Simulation summary

Crystal & Symmetry & experiment & Method & Remark & Result \\
\hline
La2OSeS & Pmn21 & - & SevenNet-l3i5 (machine-learned potential) & - & shear modulus (Hill average) 21.56 GPa; Young's modulus (Hill average) 57.79 GPa; highest zone-centre vibration of the computed cell 414.1 cm⁻¹; energy of mixing from La2OS2 and La2OSe2 in the Pnma structure -5.546 meV/atom; Poisson's ratio (Hill average) 0.340; longitudinal speed of sound in a polycrystal 4.019 km/s \\
tetragonal In$_7$As$_6$Sb & I$\bar{4}$m2 & - & PBEsol & - & shear modulus (Hill average) 24.80 GPa; Young's modulus (Hill average) 64.42 GPa; elastic constant C11 91.68 GPa; elastic constant C12 26.82 GPa; elastic constant C13 42.42 GPa \\
monoclinic In$_5$GaSbAs$_5$ & Cm & - & SevenNet-l3i5+D3(BJ) (machine-learned potential) & - & shear modulus (Hill average) 19.84 GPa; Young's modulus (Hill average) 52.81 GPa; highest zone-centre vibration of the computed cell 215.4 cm⁻¹; energy of mixing from In5GaAs6 and In5GaSb6 in the Cm structure 1.668 meV/atom; Poisson's ratio (Hill average) 0.331; Vickers hardness (empirical estimate) 2.996 GPa \\
rhombohedral Li$_2$TaNbO$_6$ & R3 & - & MACE-MPA-0 (machine-learned potential) & - & shear modulus (Hill average) 68.53 GPa; Young's modulus (Hill average) 169.3 GPa; elastic constant C11 196.9 GPa; elastic constant C12 51.73 GPa; elastic constant C13 62.24 GPa; elastic constant C33 213.3 GPa \\
orthorhombic In$_2$Ga$_2$PAs$_3$ & Pmm2 & - & PET-OMat-S (machine-learned potential) & - & shear modulus (Hill average) 31.19 GPa; Young's modulus (Hill average) 78.74 GPa; Poisson's ratio (Hill average) 0.262; Vickers hardness (empirical estimate) 4.709 GPa; longitudinal speed of sound in a polycrystal 4.392 km/s; transverse speed of sound in a polycrystal 2.493 km/s \\
monoclinic ordered Zr$_{0.8}$Ti$_{0.2}$C & C2/m & - & PET-MAD-S 1.6 (machine-learned potential) & - & shear modulus (Hill average) 159.3 GPa; Young's modulus (Hill average) 382.3 GPa; Poisson's ratio (Hill average) 0.200; longitudinal speed of sound in a polycrystal 8.257 km/s; transverse speed of sound in a polycrystal 5.056 km/s; elastic Debye temperature 714.1 K \\
trigonal ordered Mg$_{0.75}$Cd$_{0.25}$O & P3m1 & - & SevenNet-0 (machine-learned potential) & - & shear modulus (Hill average) 34.22 GPa; Young's modulus (Hill average) 92.39 GPa; highest zone-centre vibration of the computed cell 575.9 cm⁻¹; Poisson's ratio (Hill average) 0.350; longitudinal speed of sound in a polycrystal 6.191 km/s; transverse speed of sound in a polycrystal 2.974 km/s \\
rhombohedral MgZnSi$_2$O$_6$ & R3 & - & SevenNet-0 (machine-learned potential) & - & shear modulus (Hill average) 87.59 GPa; Young's modulus (Hill average) 225.8 GPa; elastic constant C11 396.1 GPa; elastic constant C12 147.9 GPa; elastic constant C13 69.88 GPa; elastic constant C33 282.8 GPa \\
tetragonal Lu$_2$Sc$_2$AsP$_3$ & I4/mmm & - & PET-MAD-S 1.6 (machine-learned potential) & - & shear modulus (Hill average) 68.95 GPa; Young's modulus (Hill average) 166.1 GPa; highest zone-centre vibration of the computed cell 315.8 cm⁻¹; energy of mixing from LuScP2 and LuScAs2 in the P4/mmm structure -2.502 meV/atom \\
cubic Sc$_6$B$_2$TlSn & Fm$\bar{3}$m & - & PET-OMat-S (machine-learned potential) & - & shear modulus (Hill average) 61.87 GPa; Young's modulus (Hill average) 148.9 GPa; highest zone-centre vibration of the computed cell 534.8 cm⁻¹; energy of mixing from Sc3BSn and Sc3BTl in the Pm-3m structure -6.123 meV/atom; Poisson's ratio (Hill average) 0.203; longitudinal speed of sound in a polycrystal 5.762 km/s \\
cubic ordered NaBr$_{0.75}$Cl$_{0.25}$ & Pm$\bar{3}$m & - & PBE & - & shear modulus (Hill average) 11.77 GPa; Young's modulus (Hill average) 29.58 GPa; energy of mixing from NaCl and NaBr in the Fm-3m structure 7.955 meV/atom; Poisson's ratio (Hill average) 0.257; longitudinal speed of sound in a polycrystal 3.530 km/s; transverse speed of sound in a polycrystal 2.019 km/s \\
monoclinic Na$_5$InSe$_4$ & P2$_1$/m & - & MACE-MPA-0 (machine-learned potential) & - & shear modulus (Hill average) 9.03 GPa; Young's modulus (Hill average) 23.62 GPa; highest zone-centre vibration of the computed cell 209.4 cm⁻¹; Poisson's ratio (Hill average) 0.309; longitudinal speed of sound in a polycrystal 3.122 km/s; transverse speed of sound in a polycrystal 1.643 km/s \\
monoclinic magnesium metasilicate (MgSiO$_3$) & C2/m & MgSiO3 (Pbca): Poisson's ratio 0.215 (295 K, Voigt-Reuss-Hill average of measured elastic constants); MgSiO3 (Pnma): longitudinal speed of sound 11.03 km/s (isotropic average of Brillouin elastic constants); MgSiO3 (perovskite (GdFeO3 type), Pnma): shear modulus 184.2 GPa (Hill average); MgSiO3 (perovskite, Pnma): transverse speed of sound 6.53 km/s (298 K); MgSiO3 (phase not stated): Young's modulus 90 GPa (ceramic) & MACE-MPA-0 (machine-learned potential) & - & shear modulus (Hill average) 80.39 GPa; Young's modulus (Hill average) 198.2 GPa; highest zone-centre vibration of the computed cell 994.7 cm⁻¹; Poisson's ratio (Hill average) 0.233; longitudinal speed of sound in a polycrystal 8.493 km/s; transverse speed of sound in a polycrystal 5.013 km/s \\
triclinic Cd$_3$Br$_4$Cl$_2$ & P$\bar{1}$ & - & PET-OMat-S+D3(BJ) (machine-learned potential) & - & shear modulus (Hill average) 8.95 GPa; Young's modulus (Hill average) 23.19 GPa; Poisson's ratio (Hill average) 0.296 \\
Na2Li4CdCl8 & I4/mmm & - & PBE & - & shear modulus (Hill average) 12.25 GPa; Young's modulus (Hill average) 31.47 GPa; highest zone-centre vibration of the computed cell 308.5 cm⁻¹; Poisson's ratio (Hill average) 0.284; longitudinal speed of sound in a polycrystal 4.054 km/s; transverse speed of sound in a polycrystal 2.226 km/s \\
zinc-blende Si$_{0.5}$Ge$_{0.5}$ & - & - & GFN1-xTB (tight binding) & - & shear modulus (Hill average) 39.15 GPa; Young's modulus (Hill average) 100.3 GPa; elastic constant C11 114.4 GPa; elastic constant C12 57.34 GPa; elastic constant C44 48.39 GPa; Poisson's ratio (Hill average) 0.281 \\
triclinic AlIn$_5$P$_2$As$_3$Sb & P1 & - & PBE & - & shear modulus (Hill average) 26.86 GPa; Young's modulus (Hill average) 68.65 GPa; highest zone-centre vibration of the computed cell 381.9 cm⁻¹; energy of mixing from Al6P2As3Sb and In6P2As3Sb in the Cm structure -2.606 meV/atom; Poisson's ratio (Hill average) 0.278; Vickers hardness (empirical estimate) 4.056 GPa \\
rhombohedral MgAl$_7$ & R$\bar{3}$m & - & PET-MAD-S 1.6 (machine-learned potential) & - & shear modulus (Hill average) 37.30 GPa; Young's modulus (Hill average) 96.32 GPa; elastic constant C11 127.3 GPa; elastic constant C12 53.43 GPa; elastic constant C13 48.99 GPa; elastic constant C33 134.2 GPa \\
tetragonal Na$_4$Ag$_4$Se$_2$TeS & I4mm & - & PET-OMAD-S (machine-learned potential) & - & shear modulus (Hill average) 15.58 GPa; Young's modulus (Hill average) 40.99 GPa; highest zone-centre vibration of the computed cell 196.1 cm⁻¹; energy of mixing from Na2Ag2SeTe and Na2Ag2SeS in the P4mm structure 7.042 meV/atom \\
TiWN & Cm & - & PET-MAD-S 1.6 (machine-learned potential) & - & shear modulus (Hill average) 109.8 GPa; Young's modulus (Hill average) 288.6 GPa; Poisson's ratio (Hill average) 0.314 \\
orthorhombic WPtPd & Imm2 & - & MACE-MPA-0 (machine-learned potential) & - & shear modulus (Hill average) 131.5 GPa; Young's modulus (Hill average) 343.6 GPa; Poisson's ratio (Hill average) 0.307; longitudinal speed of sound in a polycrystal 5.186 km/s; transverse speed of sound in a polycrystal 2.738 km/s; elastic Debye temperature 367.0 K \\
rhombohedral ordered InP$_{0.6}$As$_{0.4}$ & R3m & - & PBEsol & - & shear modulus (Hill average) 29.32 GPa; Young's modulus (Hill average) 75.79 GPa; elastic constant C11 106.4 GPa; elastic constant C12 42.31 GPa; elastic constant C13 34.20 GPa; elastic constant C33 113.5 GPa \\
orthorhombic NbVO$_5$ & Pmn2$_1$ & - & PET-MAD-S 1.6+D3(BJ) (machine-learned potential) & - & shear modulus (Hill average) 40.31 GPa; Young's modulus (Hill average) 108.4 GPa; Poisson's ratio (Hill average) 0.345; longitudinal speed of sound in a polycrystal 6.464 km/s; transverse speed of sound in a polycrystal 3.146 km/s; elastic Debye temperature 447.1 K \\
monoclinic HfPtSSe$_3$ & Pm & - & MACE-MPA-0+D3(BJ) (machine-learned potential) & - & shear modulus (Hill average) 22.13 GPa; Young's modulus (Hill average) 57.22 GPa; Poisson's ratio (Hill average) 0.293 \\
Au3Cu5Sn8 & P2/m & - & PET-MAD-S 1.6 (machine-learned potential) & - & shear modulus (Hill average) 27.02 GPa; Young's modulus (Hill average) 73.13 GPa; Poisson's ratio (Hill average) 0.353 \\
monoclinic La$_2$Y$_2$N$_3$F$_3$ & Pm & - & SevenNet-l3i5 (machine-learned potential) & - & shear modulus (Hill average) 24.80 GPa; Young's modulus (Hill average) 67.82 GPa; Poisson's ratio (Hill average) 0.368 \\
hexagonal TiMoSi$_2$ & P$\bar{6}$m2 & - & PET-OMat-S (machine-learned potential) & - & shear modulus (Hill average) 78.29 GPa; Young's modulus (Hill average) 201.8 GPa; elastic constant C11 201.7 GPa; elastic constant C12 123.4 GPa; elastic constant C13 119.9 GPa; elastic constant C33 340.5 GPa \\
zinc-blende aluminum arsenide & F$\bar{4}$3m & shear modulus 44 GPa, Young's modulus 116 GPa, C11 120.2 GPa, C12 57.5 GPa (zincblende), C44 59.5 GPa (zinc blende, 300 K), Poisson's ratio 0.3 (zincblende) & PET-MAD-S 1.6+D3(BJ) (machine-learned potential) & - & shear modulus (Hill average) 40.03 GPa; Young's modulus (Hill average) 100.9 GPa; elastic constant C11 105.3 GPa; elastic constant C12 52.57 GPa; elastic constant C44 52.94 GPa; Poisson's ratio (Hill average) 0.260 \\
monoclinic TaW$_5$Nb$_2$C$_6$ & Pm & - & PET-OMat-S (machine-learned potential) & - & shear modulus (Hill average) 127.7 GPa; Young's modulus (Hill average) 336.6 GPa; highest zone-centre vibration of the computed cell 705.9 cm⁻¹; energy of mixing from Ta3NbC3 and W3NbC3 in the R3m structure -3.144 meV/atom; Poisson's ratio (Hill average) 0.318; longitudinal speed of sound in a polycrystal 5.924 km/s \\
CdHg3Te4 & P-43m & - & PBE+D3(BJ) & doubtful & shear modulus (Hill average) 7.07 GPa; Young's modulus (Hill average) 20.24 GPa; transverse speed of sound in a polycrystal 0.974 km/s; elastic Debye temperature 101.7 K \\
In4AlP3As2 & R3m & - & PET-OMat-S (machine-learned potential) & - & shear modulus (Hill average) 29.83 GPa; Young's modulus (Hill average) 76.17 GPa; elastic constant C11 101.7 GPa; elastic constant C12 36.66 GPa; elastic constant C13 30.80 GPa; elastic constant C33 112.4 GPa \\
rhombohedral Sc$_2$ZnSnO$_6$ & R3 & - & PBEsol & - & shear modulus (Hill average) 64.04 GPa; Young's modulus (Hill average) 170.6 GPa; elastic constant C11 285.4 GPa; elastic constant C12 152.3 GPa \\